Simulation summary

- B2 PdCu: r2SCAN volume 13.2 Å³ per atom [experimental value: volume = 13.34 Å³/atom (diffraction)]
- Ta3SiN [Cmcm, no. 63]: r2SCAN volume 13.9 Å³ per atom
- ZrMn3FePt5 [Pm]: r2SCAN volume 15.3 Å³ per atom
- CoReCl6 [P-6, no. 174]: r2SCAN+U+rVV10 volume 22.0 Å³ per atom
- CaGdAlO4 [I4mm]: PBE volume 11.7 Å³ per atom
- KCaYSe3 [P2_1/m, no. 11]: r2SCAN+rVV10 volume 27.8 Å³ per atom
- AgInS2 [Pna2_1, no. 33]: r2SCAN volume 24.6 Å³ per atom [experimental value: volume = 24.22 Å³/atom (diffraction)]
- MgInSe2 [I-4, no. 82]: r2SCAN+rVV10 volume 30.0 Å³ per atom
- Ca2Rh3ZnP4 [P-4m2, no. 115]: r2SCAN volume 15.8 Å³ per atom
- Li5Fe3F12 [P1]: r2SCAN+U volume 10.3 Å³ per atom
- NaZn2InS4 [P-3m1, no. 164]: r2SCAN volume 20.4 Å³ per atom
- La2NCl3 [Ibam]: r2SCAN+rVV10 volume 24.2 Å³ per atom